## monoclinic AlAgAs2P2 (C2, monoclinic)
MACE-MPA-0 (machine-learned potential) results
remark: without LO-TO splitting
highest-frequency Γ mode without LO–TO splitting: 299 1/cm

## ScLiCl4, two-dimensional (2D) nanosheet
HSE06 hybrid DFT results
calculated direct gap E_g,dir: 4.655 eV

## trigonal Al2GaN3 (P3m1, trigonal), (0001) in-plane biaxial strain of +1%
optB88-vdW results
calculated energy band gap: 3.09 eV
measured: Al2GaN3 (alloy, P63mc): band gap = 4.87 eV (film, optical transmittance and reflectance)

## trigonal V2Re2S7Te (P3m1, trigonal)
PBE+D3(BJ) results
magnetic moment per atom: 0.10 μ_B/atom